Simulation summary

Within PBEsol, HfZr2CrF12 (R-3m) (+3.6% biaxial strain in the (0001) plane, other dimensions held) is found to have a mean distance to the nearest neighbour of 2.031 Å, a shortest distance from Cr to its first shell of neighbours of 2.288 Å and a longest distance from Cr to its first shell of neighbours of 2.288 Å.
Within PBE+U, CsScCoF6 (Imma) is found to have a net moment of 0.00 μB/atom.
Within PBEsol, GeO2 (C2221) (-1% biaxial strain in the (001) plane) is found to have a mean electron mass of 0.48 m_e.
Within PBEsol, cubic OsCa2H6 (Fm-3m) is found to have a shear modulus (Hill average) of 43.98 GPa, a Young's modulus (Hill average) of 107.1 GPa, an elastic constant C11 of 130.6 GPa, an elastic constant C12 of 29.54 GPa and an elastic constant C44 of 40.08 GPa.
orthorhombic SnWS4 (Imma) was studied in PBEsol (remark: without LO-TO splitting), where its top optical phonon equals 361 cm-1.
trigonal V5HfCN5 (P3m1) (-3.6% biaxial strain in the (0001) plane, other dimensions held) was studied in PBE, where its density of states within about 0.4 eV of the Fermi level equals 0.548 states/eV per atom, its energy relative to the unstrained cell equals 52.66 meV/atom and its mean in-plane stress, positive in tension equals -26.39 GPa.
Within PET-OMAD-S+D3(BJ) (machine-learned potential), MoCrO3S3 (Pm) is found to have a volume of 18.8 Å³/atom.
Within PBEsol, FePtNi2 (R-3m) is found to have a volume of 12.1 Å³/atom.
Within r2SCAN, cubic OsZnBa2O6 (Fm-3m) (at 3 GPa) is found to have a computed band gap of 0.00 eV.
Within PBEsol, orthorhombic Nb2ZrHfSe8 (Pmm2) (at 7.5 GPa) is found to have a computed band gap of 0.00 eV.
Within r2SCAN+D3(BJ)-ATM, BN (F-43m) is found to have a mean electronic relative permittivity of 4.450, a long-wavelength refractive index (mean over directions) of 2.109 and a birefringence (extraordinary less ordinary index) of 0.000. Measurements on it find an electronic permittivity of 4.5 and a refractive index of 2.117 (zincblende, visible range). Measurements on BN (hexagonal layered (hBN), P63/mmc) find a size of the birefringence of 0.9 (single crystal, at 250 nm, optically negative, imaging spectroscopic ellipsometry).
rhombohedral ScCuOS (R3m) was studied in PBEsol, where its energy of formation equals -1.78 eV/atom.
orthorhombic FeBaF4 (Cmc21) was studied in PBEsol, where its density equals 4.975 g/cm³, its mean distance to the nearest neighbour equals 2.124 Å, its lattice constant a equals 4.241 Å, its lattice constant b equals 14.82 Å, its lattice constant c equals 5.717 Å and its mean distance from the Fe site to its 4 nearest neighbours equals 2.032 Å. Measurements on FeBaF4 (Cmc21) find a density of 4.74 g/cm³ and a = 4.24, b = 14.873, c = 5.834 Å (diffraction, on the paper's own axes).
trigonal ordered Si0.5Ge0.5 (P3m1) was studied in SevenNet-l3i5 (machine-learned potential), where its volume equals 22.0 Å³/atom.
Within PBE, rhombohedral ZnK4CSe (R3m) (-3% biaxial strain in the (0001) plane, other dimensions held) is found to have a mean distance to the nearest neighbour of 2.661 Å, a shortest distance from K to its first shell of neighbours of 2.834 Å and a longest distance from K to its first shell of neighbours of 4.031 Å.
tetragonal Zr2BiLiO6 (P4/mmm) was studied in PBE, where its volume equals 14.1 Å³/atom.